First-principles data

tetragonal CuNiRu [No. 99]; PBEsol+SOC; density of states within about 0.2 eV of the Fermi energy: 1.236 states/eV per atom; maximum atom-resolved spin moment: 0.305 Bohr magnetons; largest magnitude of the atomic orbital moment μ_L: 0.028 Bohr magnetons
tetragonal ordered CdSe0.8Te0.2 [No. 139]; r²SCAN; volume per atom: 24 Å3/atom
rhombohedral IrCoSi4 [No. 166]; r2SCAN+SOC; volume per atom: 14 Å3/atom
tetragonal SnMgP2 [No. 122], uniaxial strain ε = +1.2% along [110]; r²SCAN; lattice parameter a: 5.936 Å; lattice parameter c: 11.41 Å; ρ: 3.385 g cm⁻³; ⟨d_NN⟩: 2.527 Å; shortest Mg nearest-neighbour distance: 2.548 Å; maximum distance from Mg to its first-shell neighbors: 2.558 Å
Na2YBiSe4 [P2/m]; HSE; ρ: 5.200 g cm⁻³; ⟨d_NN⟩: 2.928 Å; lattice parameter a: 7.239 Å; lattice constant b: 4.158 Å; lattice parameter c: 7.400 Å; cell angle beta (conventional cell): 108.9 degrees
hexagonal CdTe, at 2 GPa; PET-OMAD-S (machine-learned potential); lowest optical phonon frequency at Γ (imaginary shown as negative): 23.24 1/cm; isotropic average of the lattice thermal conductivity tensor at 300 K: 3.559 W/mK; in-plane (⊥ c) lattice thermal conductivity at 300 K: 3.323 W/mK; phonon thermal conductivity along the c-axis at 300 K: 4.031 W/mK; Tr(κ_L)/3 at 300 K with zero isotopic mass variance: 3.607 W/mK [lab value: CdTe (F-43m) at ambient pressure: thermal conductivity 5.714 W/(m K) (295 K, photopyroelectric), thermal conductivity 8 W/(m K) (295 K), thermal conductivity 0.06 W/(cm K) (298 K, approximate value)]
tetragonal Mn3VNb2 [No. 123], ε_biax = +1% in the (110) plane; r2SCAN+rVV10; density of states within about 0.2 eV of the Fermi energy: 0.293 states/eV per atom; total energy per atom referenced to zero strain: 3.263 meV per atom; half-trace of the in-plane stress tensor (compression negative): 3.859 GPa
tetragonal Al2ZnSc3 [No. 123]; MACE-MPA-0 (machine-learned potential); C44: 78.18 GPa; ν_VRH: 0.240; aggregate compressional wave velocity V_P: 6.109 km s⁻¹; transverse sound velocity v_t of the polycrystalline aggregate: 3.571 km s⁻¹; Debye temperature from elastic wave velocities: 440.1 K
tetragonal HgRb2GeSe4 [No. 121], ε_biax = -0.5% in the (100) plane; r²SCAN; lowest optical phonon frequency at Γ (imaginary shown as negative): 33.84 1/cm; relative permittivity ε_r (electronic contribution, averaged over directions): 5.277; direction-averaged n(0): 2.297
orthorhombic Al3PSb2 [No. 44]; PET-OMat-S (machine-learned potential); volume per atom: 27 Å3/atom
tetragonal AlPd2LaMg [No. 119]; DFT-LDA; heat of formation: -0.7 eV atom⁻¹
LaCuO2 [P63/mmc]; TM; heat of formation: -2.3 eV atom⁻¹
hexagonal PbMnY [No. 194]; MACE-MPA-0 (machine-learned potential); heat of formation: -0.2 eV atom⁻¹
orthorhombic CuCa2O3 [No. 71]; MS0; theoretical band gap: 0.0 eV [lab value: band gap 1.7 eV (electron spectroscopy)]
CuSbSe [Pmn21]; PET-OMat-S (machine-learned potential); heat of formation: -0.1 eV atom⁻¹
monoclinic Au2SrBa4S7O [No. 8], ε_biax = +1.5% in the (100) plane; r2SCAN+SOC; theoretical band gap: 0.6 eV
tetragonal Rh2Mo5Ta [No. 115], using the TaV5Rh2 cell parameters; HSE03+SOC; theoretical band gap: 0.0 eV
PbCO2Cl [C2/m], +1% biaxial strain in the (010) plane; HSE; theoretical band gap: 4.3 eV
trigonal ZrHf2SSe5 [No. 156], using the Hf2TiSSe5 cell parameters; r2SCAN+D3(BJ); lowest optical phonon frequency at Γ (imaginary shown as negative): 21.39 1/cm
MgCu2GeTe4 [I-42m]; PET-OMat-S (machine-learned potential); bulk modulus B: 46 GPa
Ca4AsSeSCl [I-4m2]; HSE; theoretical band gap: 2.3 eV
tetragonal Al2Mg2Sr [No. 139]; HISS; volume per atom: 25 Å3/atom
trigonal ZnBa2H6 [No. 164]; GGA-PBEsol; Debye temperature from elastic wave velocities: 370.3 K
orthorhombic AlMoNb2 [No. 40]; PET-MAD-S 1.6 (machine-learned potential); heat of formation: -0.3 eV atom⁻¹